rev-vdW-DF2 predicts that wurtzite ZnS [P63mc] (+2.25% uniaxial strain along [0001]) has an atomic volume of 20.3 Å³/atom. Measurements on unstrained ZnS (P63mc) find a volume of 19.81 Å³/atom (diffraction).